Calculated properties

Formula, Space group, Case, observed, Theory, Calculated band gap [eV]
TaSbO5, P2/m, -, -, GGA-PBE, 0.54
VRh2Sn, I4/mmm, -, -, GGA-PBEsol, 0.00
CdI2, -, sheet, -, HSE06@PBE, 3.38
zinc-blende GaN, F-43m, -, "band gap 3.27 eV (zinc-blende, approximate value)", PBE0@PBE, 3.66
In4PAs2Sb, Amm2, "ε_[010] = +1.6%, uniaxial", -, r2SCAN meta-GGA, 0.00
ordered Bi2S1.5Te1.5, R3m, "+1% biaxial strain in (0001), no Poisson relaxation", "unstrained Bi2S1.5Te1.5 (alloy, R-3m): band gap 0.2 eV (ARPES at 10-80 K)", PBE0, 1.16
8H-SiC, P63mc, started as P63mc (form 1), "band gap 2.86 eV (8H, indirect, exciton gap)", r2SCAN meta-GGA, 2.14
Ag2InGe, Fm-3m, on the lattice of Ni2InGe, -, r2SCAN meta-GGA, 0.00
S, P3221, -, S (Fddd): band gap 2.65 eV (298 K), HSE06 hybrid DFT, 3.63
AlPO4, I-42m, -, AlPO4 (phase not stated): optical gap 8.1 eV, DFT-LDA, 4.59
Sn5Si9, Imm2, -, -, GGA-PBEsol, 0.00
ordered CdSe0.5Te0.5, P3m1, biaxially strained by +1.5% in the (0001) plane, -, HSE06@PBE, 0.87
InGaAl2N4, P-6m2, pressure: 8 GPa, -, r2SCAN+D3(BJ)-ATM+SOC, 2.02
TaNbAsP, Pmm2, +0.75% biaxial strain in the (001) plane, -, GGA-PBE, 0.00
ilmenite-type MnSnO3, R-3, biaxially strained by -3% in the (0001) plane, -, HSE06 hybrid DFT, 2.27
CaGa2As2, R-3m, +1% uniaxial strain along [11-20], -, GGA-PBE, 0.00